First-principles data

HSE06 predicts that OsS$_{2}$Br$_{6}$ [C2/c] has a computed smallest valence-to-conduction band separation at the same k-point of 2.22 eV.
r2SCAN+U+rVV10 predicts that CrMn$_{2}$Br$_{2}$Cl$_{4}$ [Pnnm] has a formation energy of -1.36 eV atom⁻¹.
r2SCAN predicts that Na$_{3}$Cu$_{2}$P$_{3}$O$_{12}$ [C2/c] has a net magnetic moment μ of 0.00 Bohr magnetons per atom.
PBE gives TlBF$_{4}$ [F-43m] a formation energy of -2.62 eV atom⁻¹.
r2SCAN+U predicts that WCrSr$_{2}$O$_{6}$ [P2$_{1}$/c] has a density ρ of 6.94 g/cm³.
r2SCAN+U predicts that V$_{2}$LiO$_{5}$ [Cmc2$_{1}$] has a volume per atom of 12.5 Å³ per atom. Experimentally, V2LiO5 (Cmcm) has a volume of 12.53 Å³/atom (diffraction).
r2SCAN predicts that RbNiO [Cmcm] has a net magnetic moment μ of 0.00 Bohr magnetons per atom.
r2SCAN+rVV10 predicts that LaTlOSe [R-3m] has a volume per atom of 24.9 Å³ per atom.
r2SCAN+rVV10 predicts that ordered CuTe$_{0.5}$S$_{1.5}$ [Cm] has a volume per atom of 19.4 Å³ per atom.
PBE predicts that KAsF6 [R-3m] has a computed smallest valence-to-conduction band separation at the same k-point of 5.03 eV.
r2SCAN+rVV10 predicts that orthorhombic BaInS₂Br [C222₁] has a density ρ of 4.23 g/cm³, a decomposition energy (negative if stable) of 63 meV/atom and a cohesion energy of 4.14 eV atom⁻¹.
HSE06 predicts that calcite-type InBO$_{3}$ has a computed smallest valence-to-conduction band separation at the same k-point of 5.19 eV.